r2SCAN meta-GGA gives LaYIn4 in Imm2 a formation energy from the elements of -0.6 eV atom⁻¹.

r2SCAN meta-GGA predicts that Cs3PrN2 in P-421m has a formation energy from the elements of -0.5 eV atom⁻¹.

r²SCAN+rVV10 predicts that NbPTe3Se in P2 has a formation energy from the elements of -0.4 eV atom⁻¹.

r2SCAN meta-GGA gives Ta5B2As in I4/mcm a formation energy from the elements of -0.7 eV atom⁻¹.

r²SCAN+rVV10 predicts that CoPt2IrTe6 in P2/m has a formation energy from the elements of -0.3 eV atom⁻¹.

r2SCAN meta-GGA predicts that AuGaZrO4 in P-1 has a formation energy from the elements of -2.2 eV atom⁻¹.

HSE06 hybrid DFT predicts that KBa2Be2(BC4O12)(CO3)2 in I-42d has a formation energy from the elements of -2.0 eV atom⁻¹.

DFT (PBEsol) predicts that Ti2Fe3Si in P63/mmc has a formation energy from the elements of -0.6 eV atom⁻¹. In experiments on Ti2Fe3Si (alloy, P63/mmc), the formation enthalpy is -335.4 kJ/mol (isoperibolic calorimetry).

r2SCAN meta-GGA predicts that YFeZnGe2 in P3m1 has a formation energy from the elements of -0.3 eV atom⁻¹.

r2SCAN meta-GGA gives Cs2HgPb in Cmcm a formation energy from the elements of -0.3 eV atom⁻¹.

r2SCAN meta-GGA predicts that Li2RuNbO6 in R3 has a formation energy from the elements of -2.1 eV atom⁻¹.

r2SCAN meta-GGA gives TaIr12In3B2 in R3m a formation energy from the elements of -0.3 eV atom⁻¹.

r²SCAN+rVV10 predicts that silicon monoselenide in P2221 has a formation energy from the elements of -0.3 eV atom⁻¹.

r2SCAN meta-GGA gives NiAl2ZrN4 in P3m1 a formation energy from the elements of -1.2 eV atom⁻¹.

r2SCAN meta-GGA predicts that CaLa3Mg5 in P4/nmm has a formation energy from the elements of -0.1 eV atom⁻¹.

r²SCAN+D4 gives CdGaBiSe in P-6m2 a formation energy from the elements of -0.1 eV atom⁻¹.